When rhombohedral Al₂MgSe₄ (space group R-3m) is calculated with HSEsol, the heat of formation is -1.12 eV/atom.

When hexagonal MgN₄Ta₃ (space group P6₃/mmc) is calculated with DFT-r2SCAN, the heat of formation is -1.32 eV/atom.

When tetragonal Cu₂O₉Sr₆ (space group P4/mnc) is calculated with r2SCAN+U, the heat of formation is -2.37 eV/atom.

We ran r2SCAN+rVV10 on monoclinic As₂Se₃ (space group C2) and found that its heat of formation is -0.12 eV/atom. As measured, As2Se3 (P21/c) has a formation enthalpy of -85.9 kJ/mol (at 298 K, by fluorine combustion calorimetry).

When orthorhombic BiCa₇F₁₆LiS₄Y₂ (space group Cmcm) is calculated with r2SCAN+rVV10, the heat of formation is -3.67 eV/atom.

We ran DFT-r2SCAN on hexagonal BeTe (space group P6₃mc) and found that its heat of formation is -0.46 eV/atom.

We ran DFT-r2SCAN on rhombohedral BaMgO₆SnW (space group R3m) and found that its heat of formation is -2.49 eV/atom.

When triclinic Ba₂RuC₁₈H₁₈Cl₆ (space group P-1) is calculated with r2SCAN+rVV10, the heat of formation is -0.50 eV/atom.

We ran DFT-r2SCAN on NiGe (space group P6/mmm) and found that its heat of formation is -0.17 eV/atom.

We ran DFT-r2SCAN on rhombohedral AlIn₃P₄Te₄Zn₄ (space group R3m) and found that its heat of formation is -0.49 eV/atom.

When LiZn3 (space group Pnma) is calculated with DFT-r2SCAN, the heat of formation is -0.12 eV/atom.

When tetragonal Cu₂Se₄W (space group I-42m) is calculated with DFT-HSE06, the heat of formation is -0.40 eV/atom.

When cubic Bi₁₂K₄Sn₇Sr₁₂ (space group P-43n) is calculated with r2SCAN+rVV10, the heat of formation is -0.69 eV/atom.

When monoclinic Ir₂Si₃ (space group P2₁/m) is calculated with DFT-r2SCAN, the heat of formation is -0.61 eV/atom.

When orthorhombic GaLaSb₂ (space group C222₁) is calculated with HSE06+D3, the heat of formation is -0.88 eV/atom.

When trigonal BNSb₃ (space group P321) is calculated with DFT-r2SCAN, the heat of formation is -0.52 eV/atom.

We ran DFT-r2SCAN on monoclinic O₄SiZn₂ (space group Pc) and found that its heat of formation is -2.21 eV/atom. As measured, O4SiZn2 (willemite, R-3) has a formation enthalpy of -379.8 kcal/mol (298 K).

We ran DFT-r2SCAN on Cs2CuCdGaS4 (space group Ima2) and found that its heat of formation is -1.02 eV/atom.

We ran DFT-HSE06 on MgHgS2 (space group R-3m) and found that its heat of formation is -0.86 eV/atom.

We ran r2SCAN+rVV10 on rhombohedral Cs₅InPb₈ (space group R-3m) and found that its heat of formation is -0.34 eV/atom.

When Cu6SnO8 (space group Fm-3m) is calculated with r2SCAN+U, the heat of formation is -0.99 eV/atom.

When AlB2-type ZrB2 (space group P6/mmm) is calculated with DFT-r2SCAN, the heat of formation is -1.07 eV/atom. When it is measured, the formation enthalpy is -76.7 kcal/mol, or -1.11 eV/atom (298 K).

We ran HSEsol on Cd2ZnGaSi2As5Se (space group P1) and found that its heat of formation is -0.32 eV/atom.

When SrSnP2 (space group I-42d) is calculated with HSE06+D3, the heat of formation is -0.64 eV/atom.

We ran r2SCAN+rVV10 on trigonal Mg₂S₃Zr (space group P-3m1) and found that its heat of formation is -1.62 eV/atom.

We ran DFT-r2SCAN on monoclinic CaO₁₁V₄ (space group C2/m) and found that its heat of formation is -2.65 eV/atom.

We ran DFT-r2SCAN on LaZn2PN4 (space group I-42m) and found that its heat of formation is -0.87 eV/atom.

We ran DFT-r2SCAN on trigonal Re₃TaTi₂ (space group P-3m1) and found that its heat of formation is -0.49 eV/atom.

When tetragonal Be₂GeP₄Sn (space group P-4m2) is calculated with DFT-r2SCAN, the heat of formation is -0.30 eV/atom.

We ran r2SCAN+rVV10 on hexagonal Bi₂Tl (space group P6/mmm) and found that its heat of formation is 0.00 eV/atom.

We ran DFT-r2SCAN on monoclinic GeO₂ (space group C2/c) and found that its heat of formation is -1.71 eV/atom. Experimentally, GeO2 (phase not stated) has a formation enthalpy of -538 kJ/mol (298 K).

We ran r2SCAN+U on monoclinic CuO₃Ta (space group C2/m) and found that its heat of formation is -2.38 eV/atom.